When SrMoO4 (I41/amd) is calculated with r2SCAN (remark: without LO-TO splitting), the highest-frequency Γ mode without LO–TO splitting is 936 1/cm. When SrMoO4 (I41/a) is measured, the highest zone-centre phonon is 886 cm⁻¹ (powder, FT-Raman). When MgHg2Se2Te (Imm2, No. 44) is calculated with HSE06, the formation enthalpy is -0.60 eV/atom. When Hg2SnGeAs4 (I-4, No. 82) is calculated with HSE06, the formation enthalpy is -0.05 eV/atom. When δ-WN (P-6m2) is calculated with PBEsol, the single-crystal elastic constant C33 is 741.3 GPa, the single-crystal elastic constant C44 is 122.1 GPa, the Poisson's ratio from the Hill-averaged bulk and shear moduli is 0.315, the longitudinal wave velocity of the polycrystalline aggregate is 6.256 km s⁻¹, the speed of sound (shear waves, polycrystal) is 3.254 km s⁻¹ and the θD from the mean sound velocity is 501.5 K. We ran r2SCAN on TiSb2 (P4/nmm) and found that its D_calc is 7.156 g/cm^3, its mean nearest-neighbour (NN) spacing is 2.873 Å, its cell parameter a is 4.058 Å, its cell parameter along the c axis is 8.213 Å and its mean Ti-site bond distance (CN = 9) is 2.989 Å. We ran PBEsol on YCu4Zn2 (I4/mmm, No. 139) (+1.5% biaxial strain in the (001) plane) and found that its cell volume per atom is 14.5 Å³/atom. When Y2Pt3Zn (R-3m, No. 166) is calculated with N12, the cell volume per atom is 18.1 Å³/atom. We ran PBEsol on BaTlSb (Cmc21) (remark: doubtful) and found that its ε(0) is 18.4. When CuGeAsS (R3m) (on the lattice of CuGeAsSe) is calculated with r2SCAN, the calculated electronic band gap is 0.00 eV. When AgPt3 (Pmmm, No. 47) is calculated with HSE12s, the D(E) averaged from about 0.2 eV below to about 0.2 eV above EF is 0.800 states/eV per atom and the average Fermi velocity is 4.505 10⁵ m/s. We ran rev-vdW-DF2 on 4H-SnS2 (P63mc) and found that its cell volume per atom is 23.2 Å³/atom. When CV2 (P-3m1, No. 164) (+2% uniaxial strain along [0001]) is calculated with PBEsol, the cell volume per atom is 10.7 Å³/atom. Experiment gives unstrained CV2 (Pbcn) a volume of 10.99 Å³/atom (diffraction). When H5NCl2 (Imm2) is calculated with r2SCAN+D3(BJ), the calculated electronic band gap is 6.12 eV. We ran MACE-MPA-0 (machine-learned potential) on Ba4SeTe3 (Pmmm) (remark: without LO-TO splitting) and found that its highest-frequency Γ mode without LO–TO splitting is 116 1/cm. When Sr2CdO3 (I4/mmm) (at 4 GPa) is calculated with r2SCAN, the ε(0) is 31.7. When FePt2Sb (I4/mmm, No. 139) is calculated with HSE06 (remark: doubtful: it relaxed to a cell whose proportions differ from the given one's by over 8%), the formation enthalpy is -0.33 eV/atom. When SrTa2S5O (Cm, No. 8) (-1% uniaxial strain along [001]) is calculated with r2SCAN, the cell volume per atom is 22.3 Å³/atom. We ran HSE06 on FrInO2 (I-42d, No. 122) and found that its calculated electronic band gap is 3.10 eV. When HfTaMo2 (P4/mmm, No. 123) is calculated with PET-OMAD-S (machine-learned potential) (remark: without LO-TO splitting), the highest-frequency Γ mode without LO–TO splitting is 207 1/cm. When MgCu4Te2Se3 (P1) is calculated with PBEsol, the formation enthalpy is -0.21 eV/atom. We ran r2SCAN on Li7TaO6 (R3, No. 146) (-1.5% biaxial strain in the (11-20) plane) and found that its cell parameter along the c axis is 14.36 Å, its D_calc is 4.298 g/cm^3, its mean nearest-neighbour (NN) spacing is 1.900 Å, its shortest O nearest-neighbour distance is 1.836 Å, its d_max from O to its first coordination shell is 2.089 Å and its strain component in the direction normal to (11-20) is 1.246 %. When CuHg2AlTeS3 (P1, No. 1) is calculated with BEEF-vdW, the formation enthalpy is -0.39 eV/atom. We ran PET-OMAD-S (machine-learned potential) on BeCu2SiSe4 (I-42m, No. 121) and found that its cell volume per atom is 19.3 Å³/atom. We ran sX-LDA on PdCuAl2 (Fm-3m, No. 225) and found that its calculated electronic band gap is 0.00 eV.